Simulation summary

With GGA-PBE, we obtain for Ga2ZnNa6 (C2/m) a calculated band gap of 0.00 eV. With GGA-PBE, we obtain for MnP-type nickel germanide (at 3 GPa) a volume of 13.4 Å3/atom. Experiment gives NiGe (Pnma) at ambient pressure a volume of 13.40 Å³/atom (diffraction). With WC, we obtain for NbTaNa2O6 (P4/mmm) (at 12 GPa) (remark: doubtful: it includes the strain energy of another functional's geometry) an enthalpy difference with respect to the Pmm2 structure of 1.43 meV per atom. Calculations on SnSiGe2 (P3m1) with GGA-PBE yield an a-axis lattice constant of 4.153 Å, a c of 6.888 Å, a density ρ of 4.714 g cm⁻³, a ⟨d_NN⟩ of 2.495 Å, a smallest first-neighbour distance of tin of 2.607 Å and a maximum first-shell Sn–neighbour separation r_max of 2.690 Å. With PET-OMat-S (machine-learned potential), we obtain for CuMgO2 (Pmn21) (remark: without LO-TO splitting) a highest Γ-point phonon frequency of 547 cm^-1. With r2SCAN meta-GGA, we obtain for 4H-silicon carbide (P63mc) (P63mc starting geometry (form 1)) a calculated band gap of 2.61 eV. In the lab, SiC (P63mc) shows a band gap of 3.26 eV (4H, below 5 K). Calculations on rubidium bromide (F-43m) with revPBE+D3(BJ) yield an energy relative to the rock-salt phase of 162.3 meV per atom. Calculations on tantala (Cm) (-1.6% uniaxial strain parallel to [001]) with GGA-PBE yield an energy relative to the unstrained structure of 3.049 meV per atom and a uniaxial stress (+ tensile, − compressive) of -4.372 GPa. Calculations on Pb4C3Ge (P-43m) with r2SCAN meta-GGA yield a B_0 of 71 GPa. Calculations on GaAlSbBi (P3m1) ((0001) biaxial strain, ε = -0.75%) with WC yield an energy relative to the unstrained structure of 1.274 meV per atom and a ⟨σ_∥⟩ (tension positive) of -0.835 GPa. Calculations on manganese thiogallate (I-4) (spin-restricted) with rSCAN (remark: doubtful: it includes the strain energy of another functional's geometry) yield an energy difference ΔE with respect to the ferromagnetically initialised state of 3104 meV per Mn atom. Calculations on WMoO6 (Amm2) with PET-OMAD-S (machine-learned potential) yield a volume of 14.0 Å3/atom. With SevenNet-l3i5 (machine-learned potential), we obtain for ZrSi3O8 (P3) a formation enthalpy of -2.86 eV atom⁻¹. With PET-OMAD-S (machine-learned potential), we obtain for strontium disilicide (P6/mmm) a volume of 22.1 Å3/atom. As measured, SrSi2 (P4332) has a volume of 23.26 Å³/atom (diffraction). Calculations on Ru2Nb3Ta3C4 (P-3m1) (+1% uniaxial strain parallel to [1-100]) with GGA-PBE yield an average strain perpendicular to the loading direction of -0.254 %. Calculations on B2NAs (P-4m2) (in the B2NP lattice) with GGA-PBE yield a lowest q = 0 optical phonon frequency ν_opt (minus sign if imaginary) of 296.2 cm^-1.